With revTPSS, we obtain for cubic ordered W0.75Mo0.25 (#223) a calculated Eg of 0.0 eV.
Calculations on tetragonal Sr3BN3 (#123) with r2SCAN+SOC (remark: doubtful) yield a hole effective mass (harmonic mean over directions) of 0.616 mₑ.
Calculations on tetragonal GaAgMg2S4 (#121) with HLE16 yield an orientationally averaged electronic relative permittivity εr,∞ of 3.868, a zero-frequency electronic refractive index (directional average) of 1.967 and a ne − no of -0.033.
With SevenNet-l3i5 (machine-learned potential), we obtain for Ti2Ag3 (C2/m) an atomic volume of 17 Å^3/atom.
Calculations on orthorhombic CoSi (#62) with HSE06 yield a calculated Eg of 0.0 eV.
With PET-MAD-S 1.6 (machine-learned potential), we obtain for monoclinic ordered Na0.5Li1.5BeTe1.5S0.5 (#8) an E_f of -0.9 eV/atom.
Calculations on tetragonal SnHgCu2S4 (#121) (-1.6% uniaxial strain parallel to [100]) with HSE06 yield an atomic volume of 22 Å^3/atom.
With GW (G₀W₀@r2SCAN), we obtain for Na2Li2SSe (P4mm) a calculated lowest direct bandgap of 4.707 eV.
Calculations on rhombohedral Al4In3As7 (#160) with PBEsol yield an electron band mass of 0.05 mₑ.
With PBEsol, we obtain for tetragonal AlIr2Sr2Si (#99) a density of states within about 0.4 eV of the Fermi energy of 0.482 states/eV per atom.
With PET-OMat-S (machine-learned potential), we obtain for trigonal ordered Zr0.5Ti0.5SnC2 (#156) an isotropic shear modulus μ (Hill approximation) of 48.70 GPa, a VRH Young's modulus of 130.0 GPa, a single-crystal elastic constant C11 of 228.7 GPa, a single-crystal elastic constant C12 of 98.54 GPa, a single-crystal elastic constant C13 of 73.01 GPa and a single-crystal elastic constant C33 of 234.8 GPa.
Calculations on rhombohedral YInSc2N4 (#160) with evGW0@r2SCAN yield a calculated Eg of 1.7 eV.
Calculations on tetragonal CuPdCaP2 (#119) with PBEsol yield a lowest zone-center optical phonon frequency (negative if imaginary) of 96.89 cm^-1, a ρph(300 K) in the ab plane of 16.88 micro-ohm cm, an e-ph resistivity at 300 K (I ∥ c) of 12.19 micro-ohm cm, a λ of 0.254 and an electron mean free path at 300 K of 12.81 nm.
Calculations on monoclinic NbLaBa2O6 (#12) (-2% uniaxial strain parallel to [100]) with r²SCAN (remark: without LO-TO splitting) yield a highest phonon wavenumber at q = 0 (without LO–TO splitting) of 768 cm^-1.
Calculations on orthorhombic ordered Ge0.25Sn0.75O2 (#47) with r²SCAN (remark: without LO-TO splitting) yield a highest phonon wavenumber at q = 0 (without LO–TO splitting) of 825 cm^-1.
Calculations on monoclinic VAlO4 (#13) with PBEsol yield a static k value of 33.
With r2SCAN+D3(BJ)-ATM, we obtain for YScCu2O2Se2 (P4mm) an atomic volume of 15 Å^3/atom.
Calculations on TiAu3 (I4/mmm) with PBEsol yield an E_f of -0.3 eV/atom.
With r²SCAN, we obtain for RbTaF6 (Fm-3m) (+2% uniaxial strain along [001], other dimensions held) (remark: without LO-TO splitting) a highest phonon wavenumber at q = 0 (without LO–TO splitting) of 690 cm^-1.
Calculations on BaSrCa2S8 (P2) with r2SCAN+rVV10 yield a hole effective mass (harmonic mean over directions) of 0.662 mₑ and a ΔH_mix relative to SrCaS4 (P2/c) and BaCaS4 (P2/c) of 3.881 meV/atom.
Calculations on tetragonal MoMn2 (#139) with r2SCAN+rVV10 (remark: doubtful) yield a density of states within about 0.2 eV of the Fermi energy of 0.907 states/eV per atom, a mean Fermi speed of 2.790 10⁵ m/s, a spin polarisation of the electronic states near the Fermi level of -42.75 % and a max. atomic spin moment ms of 3.212 μB.
Calculations on huanzalaite (WMgO4) (+1% biaxial strain parallel to (001)) with SCAN+rVV10 yield an atomic volume of 11 Å^3/atom. When unstrained WMgO4 (P2/c) is measured, the volume is 10.98 Å³/atom (diffraction).
Calculations on cubic Ag7Pd (#225) (same cell size and shape as PdZn7) with SG4 yield a density of states within about 0.2 eV of the Fermi energy of 0.237 states/eV per atom.
With TM, we obtain for orthorhombic NiTaB4 (#65) a density of states within about 0.4 eV of the Fermi energy of 0.348 states/eV per atom.